Calculated properties

We ran DFT-HSE06 on MgTaNi2 (P4/mmm) and found that its atomic volume is 14.8 Å³/atom.

When PbMn2F6 (P-31m) is calculated with SevenNet-l3i5 (machine-learned potential), the Hill shear modulus is 20.83 GPa, the polycrystalline Young's modulus (Hill) is 56.25 GPa, the C11 is 96.98 GPa, the C12 is 56.22 GPa, the C13 is 51.54 GPa and the C33 is 66.10 GPa.

When RbTlLi2Cd2Te4 (C222) is calculated with MN12-SX, the effective mass of electrons is 0.43 mₑ.

We ran MACE-MPA-0 (machine-learned potential) on HgCd2S2Se (P3m1) (remark: without LO-TO splitting) and found that its highest optical phonon frequency at Γ is 261 cm^-1.

In experiments on La3NbO7 (Cmcm), the volume is 15.01 Å³/atom (diffraction). When La3NbO7 (Cmcm) is calculated with SevenNet-l3i5 (machine-learned potential), the atomic volume is 15.3 Å³/atom.

When Ta7Co6 mu phase is calculated with MACE-MPA-0 (machine-learned potential), the E_f is -0.26 eV atom⁻¹.

When Ir7Ga (Fm-3m) is calculated with DFT-HSE06, the bulk elastic modulus is 357 GPa.

When SrRhCuGe2 (I-4m2) is calculated with OFR2 (remark: doubtful: it includes the strain energy of another functional's geometry), the E_f is -0.52 eV atom⁻¹.

When Cu4In3Bi (C2/c) is calculated with r²SCAN+SOC, the density of states within about 0.4 eV of the Fermi energy is 0.344 states/eV per atom.

We ran PBE0 on HfOI2 (R3m) and found that its calculated VBM–CBM gap is 2.52 eV.

We ran r²SCAN+SOC on W2PtAl3 (R-3m) and found that its density of states within about 0.2 eV of the Fermi energy is 0.493 states/eV per atom.

We ran DFT-r2SCAN on Cr2Co5Ni (I4/mmm) and found that its E_f is 0.24 eV atom⁻¹.

Experiment gives ZrTiO4 (alloy, Pbcn) at ambient pressure a band gap of 3.65 eV (diffuse reflectance at room temperature). We ran DFT-HSE06 on zirconium titanate (I41md) (at 6 GPa) and found that its calculated VBM–CBM gap is 3.99 eV.

We ran DFT-HSE06 on Pb5CdSn2S8 (Cm) and found that its calculated VBM–CBM gap is 1.03 eV.

We ran HSE06+D3 on Hf4ZrS6Se4 (P3m1) (at 1 GPa) and found that its calculated direct band gap is 2.028 eV and its hole effective mass mh* harmonically averaged over directions is 0.341 mₑ.

When GaAlNBi (Pmn21) (+3.6% biaxial strain in the (010) plane) is calculated with DFT (LDA), the density of states within about 0.2 eV of the Fermi energy is 0.301 states/eV per atom.

We ran DFT-PBEsol on UNi4Zn (F-43m) (+2.4% biaxial strain in the (001) plane) and found that its reflectivity at 589 nm is 60.25 %, its real part of the complex refractive index at 589 nm is 3.694, its 589 nm extinction coefficient is 3.891, its real part of the complex refractive index at 193 nm is 1.308 and its 193 nm extinction coefficient is 2.483.

When copper cadmium germanium selenide (P1) is calculated with B3PW91 (remark: doubtful: it includes the strain energy of another functional's geometry), the energy per atom referenced to the I-42m atomic arrangement is 16.98 meV/atom.

When Na2YAsO4 (P2/m) is calculated with DFT-r2SCAN, the calculated VBM–CBM gap is 1.73 eV.

When Pd7Al3 (C2/m) (-2.4% biaxial strain in the (010) plane, other dimensions held) is calculated with vdW-DF-cx, the calculated VBM–CBM gap is 0.00 eV.

We ran DFT-HSE06 on Ce3Ni2B2N3 (I4/mmm) (-1% biaxial strain in the (001) plane) and found that its density of states within about 0.2 eV of the Fermi energy is 0.533 states/eV per atom.

We ran DD-RSH-CAM on PbSbAsO6 (P312) (on the lattice of BaSbAsO6) and found that its calculated direct band gap is 5.293 eV.

When CaMn2O3 (Immm) is calculated with DFT-r2SCAN, the E_f is -2.33 eV atom⁻¹.

Measurements on ZnS (16-layer polytype, P63mc) find a volume of 19.78 Å³/atom (diffraction). When ZnS (P3m1) is calculated with DFT-r2SCAN, the atomic volume is 19.5 Å³/atom.